Calculated properties

* AgCu2AsS4 (#82): AFQMC on cohesion (with the RPA's size correction) atomisation energy per atom calculated with AFQMC 3.38 eV atom⁻¹, relative correlation contribution to the cohesive energy 59 %
* NiTeO4 (#109): r²SCAN+U G 77 GPa, tensile modulus 202 GPa
* Y2MoN3 (P-1): r2SCAN meta-GGA volume 12.8 Å3/atom
* NbFe4Ru2Al5 (#10): r2SCAN meta-GGA heat of formation -0.37 eV atom⁻¹
* ZnPdV2O6 (#12): r²SCAN+U heat of formation -1.94 eV atom⁻¹
* Co2PdAuGe2 (#38): r2SCAN meta-GGA volume 14.3 Å3/atom
* Ge (#88): r2SCAN meta-GGA theoretical density 5.80 g/cm3, formation energy with respect to competing phases 183 meV per atom, cohesive energy Ec 3.70 eV atom⁻¹, D(EF) 0.05 per eV per atom [observed: Ge (Fd-3m): cohesive energy = 3.87 eV per atom (bulk 3D crystal); Ge (diamond structure, Fd-3m): density = 5.4 g/cm³]
* Na2RhSnO6 (#14): r2SCAN meta-GGA theoretical density 5.36 g/cm3, formation energy with respect to competing phases 163 meV per atom, cohesive energy Ec 4.07 eV atom⁻¹
* CuBe4O5 (#74): r²SCAN+U maximum on-site magnetic moment 0.67 Bohr magnetons, magnetisation μ0M 0.00 T, FM stabilisation energy against the most favourable competing order -1 meV per magnetic atom
* NdRu2O5 (#15): r2SCAN meta-GGA theoretical density 7.81 g/cm3, formation energy with respect to competing phases 64 meV per atom, D(EF) 0.21 per eV per atom
* Pd2HfO5 (#6): r2SCAN meta-GGA heat of formation -1.68 eV atom⁻¹
* Ba3Mn2As2Te2 (I4/mmm): HSE06 hybrid DFT theoretical band-gap energy 1.31 eV
* TaB6 (#156): r2SCAN meta-GGA theoretical density 6.81 g/cm3, formation energy with respect to competing phases 208 meV per atom, cohesive energy Ec 6.58 eV atom⁻¹, D(EF) 0.09 per eV per atom
* BaSi6N8 (#44): r²SCAN+rVV10 bulk modulus B 174 GPa
* Sn2Si (C2221): r2SCAN meta-GGA magnetization M 0.00 Bohr magnetons per atom
* Cu5AlO3S (P-1): r²SCAN+rVV10 magnetization M 0.00 Bohr magnetons per atom
* YRhW3O12 (#148): HSE06 hybrid DFT theoretical direct band gap 4.03 eV, theoretical band gap with SOC 3.93 eV
* GdV (#14): r2SCAN meta-GGA heat of formation 0.06 eV atom⁻¹
* Li21Mg7Ti4N16 (I-43m): a learned potential, on a structure that the potential relaxed and DFT didn't equilibrium volume V0 from ML force field relaxation only (no DFT relaxation) 9.76 Å3/atom, formation energy from a machine-learning potential on its own relaxed structure without DFT relaxation -0.781 eV atom⁻¹, MLIP energy above competing phases (MLIP-relaxed structure, no DFT relaxation) 104 meV per atom
* Li2NbN2F (#164): r2SCAN meta-GGA magnetization M 0.00 Bohr magnetons per atom
* IrSi (P213), (100) surface: r2SCAN meta-GGA vacuum work function 4.68 eV [observed: IrSi (Pnma): work function = 5.08 eV (photoemission in UHV)]
* SnSb2Te (R-3m), start: HSE06: G0W0 from HSE06 with spin-orbit coupling class margin from G₀W₀ quasiparticle energies 0.24 eV, E_inv (G0W0, negative for inverted bands) -0.79 eV, persistent inversion energy in the single-shot GW approximation -0.24 eV
* Mn2GeC (#194): r2SCAN meta-GGA theoretical density 7.20 g/cm3, formation energy with respect to competing phases 72 meV per atom, cohesive energy Ec 4.56 eV atom⁻¹, D(EF) 0.12 per eV per atom
* GaHfSbO6 (P21/c): r²SCAN+rVV10 theoretical density 7.82 g/cm3, formation energy with respect to competing phases 25 meV per atom, cohesive energy Ec 5.80 eV atom⁻¹
* Pb3Ru2O8 (#5): r2SCAN meta-GGA bulk modulus B 96 GPa
* ZnGa(CN2)N (#31): r²SCAN+rVV10 magnetization M 0.00 Bohr magnetons per atom
* LiBaAs (#187), (0001) surface plane: r2SCAN meta-GGA γ_surf 0.67 J/m^2
* Ti3RuO8 (#71): r2SCAN meta-GGA volume 10.5 Å3/atom
* YHfSi (#129): r2SCAN meta-GGA heat of formation -0.68 eV atom⁻¹
* BaCrMoTe4 (#1): r2SCAN meta-GGA (remark: the magnetic order is undecided) magnetization M 0.46 Bohr magnetons per atom
* ScWCu2C (#12): r2SCAN meta-GGA volume 13.2 Å3/atom
* CrHf3N5 (#2): r2SCAN meta-GGA magnetization M 0.00 Bohr magnetons per atom